According to GW (G0W0 from PBE), ferroelectric sodium nitrite has a computed Eg^dir of 6.807 eV. In experiments on it, the optical gap is 3.14 eV (293.15 K, optical absorption edge).
At the PBE0@PBE level, Al3P2As (P3m1) (ε_biax = +1.6% in the (0001) plane) shows a computed Eg^dir of 3.634 eV.
According to HSE06@PBE, WTeMo2O12 (Cm) has a computed Eg^dir of 2.360 eV.
At the HSE06 level, SrCaPbTiO6 (I-4) shows a computed Eg^dir of 3.214 eV.
At the LDA level, InGa3N4 (P3m1) (+1% biaxial strain in the (0001) plane) shows a computed Eg^dir of 0.574 eV. As measured, In0.25Ga0.75N (alloy, wurtzite, P63mc) has a band gap of 2.71 eV (film, spectroscopic ellipsometry).
At the HSE06@PBE level, KLiBi2O6 (R32) (ε_[1-100] = -3%, uniaxial) shows a computed Eg^dir of 0.863 eV.
At the r²SCAN level, Mg2GeSiN4 (Pc) (ε_[100] = +1.5%, uniaxial) shows a computed Eg^dir of 4.450 eV.
At the PBE0@PBE level, CdZnTe2 (P-4m2) (ε_biax = +1.2% in the (110) plane) shows a computed Eg^dir of 2.297 eV.
According to PBE0@PBE, Li3AlAs2Mo2O14 (P-1) (ε_[001] = -2.4%, uniaxial) has a computed Eg^dir of 5.458 eV.
At the PBE0@PBE level, CaMgTe2 (P3m1) (+2.4% biaxial strain in the (0001) plane) shows a computed Eg^dir of 3.491 eV.
According to HSE06@PBE, GaAlN2 (P3m1) has a computed Eg^dir of 4.077 eV.
At the GW (G0W0 from PBEsol) level, w-aluminium nitride (3 GPa) shows a computed Eg^dir of 5.749 eV. In experiments on AlN (2H, P63mc) at ambient pressure, the band gap is 6.2 eV (300 K).